DFT results

At the PET-MAD-S 1.6 (machine-learned potential) level, Ba2HfNbO6 [P4/mmm, #123] shows a G_VRH of 104.3 GPa, a VRH Young's modulus of 259.2 GPa, an elastic constant C11 of 337.2 GPa, an elastic constant C12 of 78.71 GPa, an elastic constant C13 of 87.71 GPa and an elastic constant C33 of 329.3 GPa. According to r²SCAN, SnSi5 [P2_1/m, #11] has a V/N of 22.2 Å^3/atom. At the GGA-PBE level, CoNiB2 [Pmn2_1, #31] (-1.5% axial strain in the [100] direction) shows a V/N of 7.9 Å^3/atom. At the B3LYP level, GaAlSb2 [P3m1] (-1% biaxial strain in the (11-20) plane) shows a calculated direct band gap of 1.186 eV. At the GGA-PBE level, Cu2SiP2 [Pmmm, #47] (under 20 GPa pressure) shows a V/N of 12.9 Å^3/atom. At the GGA-PBEsol level, FeB [Pnma, #62] (+1.2% axial strain in the [010] direction) shows a V/N of 7.7 Å^3/atom. Measurements on unstrained FeB (Pnma) find a volume of 8.23 Å³/atom (300 K, diffraction). According to GGA-PBEsol, a two-dimensional crystal of ZrAsBr (biaxially strained in plane by +1%) has a lowest zone-center optical phonon frequency (negative if imaginary) of 89.71 cm-1. At the PET-OMAD-S (machine-learned potential) level, Cd3Zn3S5Se [Cm, #8] ((001) biaxial strain, ε = -0.5%) shows a V/N of 22.3 Å^3/atom. At the MACE-MPA-0 (machine-learned potential) level, Cd6S3SeTe2 [Pmm2, #25] shows a V/N of 30.1 Å^3/atom. According to r²SCAN, Pb2OF2 [Cmmm, #65] has a ΔE_f of -1.89 eV per atom. According to GGA-PBE, ordered Sn0.5Ge0.5Pb6 [R3m, #160] (remark: doubtful: it includes the strain energy of another functional's geometry) has a ΔE_f of 0.27 eV per atom. At the PET-OMat-S (machine-learned potential) level, Fe3HgC [Pm-3m, #221] shows a lowest zone-center optical phonon frequency (negative if imaginary) of 126.9 cm-1. At the PET-OMat-S (machine-learned potential) level, WGeSi2O8 [P3m1, #156] shows a lowest zone-center optical phonon frequency (negative if imaginary) of -145.9 cm-1. At the PBEsol+D3(BJ) level, GaAl2AsSb2 [Imm2, #44] shows a hole eff. mass (directional harmonic avg.) of 0.126 m0. According to vdW-DF2, MnNiTi2O6 [R3, #146] (remark: not the ground state; doubtful: it includes the strain energy of another functional's geometry) has a ΔE_f of -2.57 eV per atom. According to DFT-LDA, ordered SnSe1.25S0.75 [Cm, #8] (+1.5% axial strain in the [001] direction) has a calculated VBM–CBM gap of 0.56 eV. According to GGA-PBEsol, Cu3TaTe4 [P-43m] has a lowest zone-center optical phonon frequency (negative if imaginary) of 64.41 cm-1, a ⟨ε_∞⟩ of 10.05, an isotropically averaged refractive index n(λ → ∞) of 3.170 and an optical anisotropy Δn (n_e − n_o) of 0.000. According to rev-vdW-DF2, GeSi3O8 [C2] has a calculated direct band gap of 4.750 eV. According to MS2, wurtzite GaAs [P6_3mc, #186] (+3.6% axial strain in the [0001] direction) has a strain energy per atom of 13.19 meV/atom and a σ_uniaxial (tensile > 0) of 5.027 GPa. At the DFT-LDA level, CsPbBr2Cl [P4/mmm, #123] (remark: without LO-TO splitting) shows a highest Γ-point phonon frequency of 153 cm-1. At the GGA-PBEsol level, Pb2SnTiO6 [Fm-3m, #225] (under 4.5 GPa pressure) shows a hole eff. mass (directional harmonic avg.) of 0.508 m0. At the GGA-PBE level, YGaAlN3 [Cm, #8] (-0.75% axial strain in the [001] direction) shows a calculated VBM–CBM gap of 2.38 eV. At the GGA-PBEsol level, WReO6 [P4/mbm] shows a ρ of 7.173 g/cm3, a mean distance to the closest neighbouring atom of 1.888 Å, an a-axis lattice constant of 5.335 Å, a length of lattice vector c of 7.582 Å and an average nearest-neighbor distance at the 6-coordinate Re site of 1.883 Å. According to GGA-PBE, BiNbTe5 [Pm, #6] has an average nearest-neighbor distance at the 6-coordinate Bi site of 3.191 Å. According to PET-OMat-S (machine-learned potential), Co2Cu3 [R-3m, #166] ((0001) biaxial strain, ε = -0.5%) has a strain energy per atom of 0.636 meV/atom and an avg. in-plane stress (+ = tension) of -1.827 GPa. According to rev-vdW-DF2, AuPb2Sn2 [Ccc2, #37] ((001) biaxial strain, ε = +1%) has a V/N of 29.4 Å^3/atom. According to GGA-PBE, MnP-type PdSi [Pnma, #62] has a longest Pd–X distance (X = first-shell neighbor) of 2.927 Å. At the r2SCAN+rVV10 level, WSe3 [P4/nmm, #129] shows an elastic constant C11 of 79.11 GPa, an elastic constant C12 of 49.35 GPa, an elastic constant C13 of 7.81 GPa, an elastic constant C33 of 19.61 GPa and an elastic constant C44 of -0.28 GPa. At the GGA-PBE level, La2PbHfO6 [R-3] (+1.5% biaxial strain in the (0001) plane) shows a V/N of 16.9 Å^3/atom. At the GGA-PBE level, YLuO3 [R-3c, #167] shows a V/N of 14.3 Å^3/atom. According to SCAN, NaHHf2O5 [Cm] has a calculated direct band gap of 3.289 eV. At the r²SCAN level, SnSi5C4Ge2 [Cm, #8] shows a shortest bond length from Si to its first coordination sphere of 1.858 Å and a longest Si–X distance (X = first-shell neighbor) of 2.269 Å.